First-principles data

Q: What does DFT (r2SCAN) give for CuPd$_{2}$F$_{6}$ [P4$_{2}$/mnm] (remark: has imaginary modes)?
A: The most imaginary phonon frequency is -64 cm-1, the highest phonon frequency is 501 cm-1 and the highest longitudinal phonon frequency at gamma is 501 cm-1.

Task: estimate the DFT (r2SCAN) result for Cu$_{2}$MgSiSe$_{2}$S$_{2}$ [Fmm2] (T/K = 600).
Answer: frequency below which heat is carried in 100 nm grains (50%) 46 cm-1 and frequency below which heat is carried in 100 nm grains (90%) 145 cm-1

Task: estimate the DFT (r2SCAN) result for Zr2Pd2CuAgIn2 [P-4m2].
Answer: resistivity rise at 300 K 0.35 % per K, resistivity at 77 K 7.0 μΩ cm, resistivity of 8nm wire along best of three axes at 300 K 54 μΩ cm, current weighted mean free path at 300 K 6.0 nm, Drude lifetime at 300 K 11 fs and electronic thermal conductivity by Wiedemann Franz at 300 K 22 W/(m K)

Q: What does DFT (r2SCAN) give for NaPr$_{2}$(SO$_{4}$)$_{2}$F$_{3}$ [C2/c] (T/K = 300)?
A: The lattice thermal conductivity is 1.7 W/(m K), the isotopically pure lattice thermal conductivity is 1.7 W/(m K), the lattice thermal conductivity in 100 nm grains is 1.5 W/(m K), the lattice thermal diffusivity is 0.72 mm²/s, the isochoric heat capacity is 2.36 MJ/(m³ K) and the heat capacity weighted anharmonic linewidth percent of frequency is 3.8.

Task: estimate the DFT (r2SCAN) result for GeIrSe [P21] (at 600 K).
Answer: lattice thermal conductivity within one 100 nm grain (a) 5.0 W/(m K), lattice thermal conductivity within one 100 nm grain (b) 5.5 W/(m K) and lattice thermal conductivity within one 100 nm grain (c) 5.3 W/(m K)

Q: What does r2SCAN with spin–orbit coupling give for mobile holes (h⁺) in Bi$_{3}$ScS$_{6}$ [R$\bar{3}$] (remark: The undoped crystal's own electrons and holes change the coefficient by 10 μV/K or more up to 10¹⁸ per cm³ at 900 K, and the second set's often at heavier doping and lower temperature too. Those values hang on the gap, and on giving electrons and holes the same relaxation time. r2SCAN usually makes a gap too narrow. HSE06 gives these bands a gap of 1.78 eV)?
A: The Seebeck coefficient at 900 K (doping 1e+18 per cm³) is 760 μV/K, the Seebeck coefficient at 900 K (doping 1e+19 per cm³) is 575 μV/K, the Seebeck coefficient at 900 K (doping 1e+20 per cm³) is 377 μV/K and the Seebeck coefficient at 900 K (doping 1e+21 per cm³) is 178 μV/K.

Q: What does DFT (r2SCAN) give for ScAl$_{3}$N$_{4}$ [Cm]?
A: The strongest infrared line is 574 cm-1, the strongest infrared line's intensity is 2390 km/mol, the total infrared intensity is 9229 km/mol and the highest polar longitudinal frequency is 869 cm-1.

Task: estimate the r2SCAN+rVV10 result for α-SnSe (remark: without LO-TO splitting).
Answer: highest zone-center phonon 193 cm⁻¹

Task: estimate the r2SCAN+rVV10 result for HgCdTe2 [R3m].
Answer: thermal expansion at 300 K (a) 4.0 ppm/K, thermal expansion at 300 K (b) 4.0 ppm/K and thermal expansion at 300 K (c) 4.4 ppm/K

Q: What does r2SCAN+rVV10 give for Ag$_{2}$HgSnSe$_{2}$S$_{2}$ [Fmm2]?
A: The mean phonon frequency is 138 cm-1, the Debye temperature of the mean phonon frequency is 265 K, the widest phonon gap is 45 cm-1, the zero point energy is 25.7 meV/atom and the isochoric specific heat at 298 K is 0.250 J/(g K).

Task: estimate the r2SCAN+U result for MgZnNiF$_{6}$ [P$\bar{3}$1c].
Answer: vibrational free energy (50 K) 54 meV/atom, vibrational free energy (100 K) 53 meV/atom, vibrational free energy (200 K) 44 meV/atom, vibrational free energy (298 K) 26 meV/atom, vibrational free energy (600 K) -68 meV/atom and vibrational free energy (1000 K) -249 meV/atom

Task: estimate the r2SCAN and r2SCAN+rVV10 result for BiAsTe$_{3}$ [P2$_{1}$/m].
Answer: electronic permittivity 25.1, refractive index 5.01, birefringence 1.273, reflectance below the gap 0.445, electronic polarisability 34.9 Å³ per formula unit and highest polar longitudinal frequency 196 cm-1

Task: estimate the DFT (r2SCAN) result for Heusler Ni$_{2}$TiAl.
Answer: highest phonon frequency 358 cm-1, mean phonon frequency 206 cm-1, Debye temperature of the mean phonon frequency 395 K, widest phonon gap 43 cm-1, zero point energy 38.3 meV/atom and isochoric specific heat at 298 K 0.473 J/(g K)
Measurements on Ni2TiAl (Fm-3m) find a Debye temperature of 411 K (calorimetric, low-temperature specific heat).

Task: estimate the DFT (r2SCAN) result for Bi$_{2}$B$_{8}$O$_{15}$ [P2$_{1}$].
Answer: mean phonon frequency (Bi) 109 cm-1, mean phonon frequency (B) 903 cm-1 and mean phonon frequency (O) 551 cm-1

Task: estimate the r2SCAN+U result for CrNb$_{2}$O$_{6}$ [P4$_{2}$/mnm].
Answer: rms displacement at 298 K (Cr, c) 0.054 Å, rms displacement at 298 K (Cr, perpendicular to c) 0.055 Å, rms displacement at 298 K (Nb, c) 0.062 Å, rms displacement at 298 K (Nb, perpendicular to c) 0.068 Å, rms displacement at 298 K (O, c) 0.069 Å and rms displacement at 298 K (O, perpendicular to c) 0.073 Å

Q: What does DFT (r2SCAN) give for Li2EuSiO4 [P3121] (at 300 K)?
A: The frequency below which heat is carried in 100 nm grains (50%) is 61 cm-1 and the frequency below which heat is carried in 100 nm grains (90%) is 231 cm-1.